wurtzite MgO [P63mc], (10-10) surface, 11.4 Å film by PBE -> calculated energy band gap 2.69 eV; vs measured: bulk MgO (rock salt, Fm-3m): band gap 7.7 eV
InP by LDA -> calculated energy band gap 0.19 eV; vs measured: band gap 1.34 eV (zincblende, 300 K)
RbLuSe₂ [R3̄m], (112̄0)-oriented surface, 4.2 Å thick by HSE06@PBE -> calculated energy band gap 3.42 eV
PbSb2O3S3 [Cm] by WC -> calculated energy band gap 1.78 eV
SnSSe [I4₁md], (110)-oriented surface, 5.3 Å thick by r2SCAN -> calculated energy band gap 1.07 eV; vs measured: SnSSe (alloy, P-3m1): band gap 1.59 eV (nanostructure, diffuse reflectance)
GaS, sheet by HSE06 -> calculated energy band gap 3.28 eV
zinc-blende GaSb [F-43m], (110) surface, 17.1 Å film by HSE06@PBE -> calculated energy band gap 0.99 eV; vs measured: bulk GaSb (zincblende, F-43m): band gap 0.73 eV (300 K)
KC [Immm], (100)-oriented surface, 7.0 Å thick by HSE03 -> calculated energy band gap 3.55 eV
Mo₃Se₂S₄, ultrathin sheet by PBEsol -> calculated energy band gap 1.61 eV
ilmenite CdSnO3 [R-3] by PBE0@PBE -> calculated energy band gap 3.40 eV; vs measured: band gap 3.07 eV (ilmenite)
Pb₅S₄Se [R3̄m], (112̄0)-oriented surface, 8.4 Å thick by MS2 -> calculated energy band gap 1.39 eV
Ca₂CuO₃, (001) surface slab, thickness: approx. 12 Å by PBE+D3(BJ) -> calculated energy band gap 0.00 eV
NaAg₂BiTe₄ [Fmm2] by r2SCAN -> calculated energy band gap 0.00 eV
GaInO₃ [R3c], (112̄0)-oriented surface, 5.3 Å thick by WC -> calculated energy band gap 1.35 eV; vs measured: bulk GaInO3 (β-Ga2O3 type, C2/m): band gap 3.3 eV (approximate)
Al7GaTe3Se3S2 [Pm] by HSE06@PBE -> calculated energy band gap 1.64 eV
BiSb₃Se₆, ultrathin sheet by HSE06 -> calculated energy band gap 1.03 eV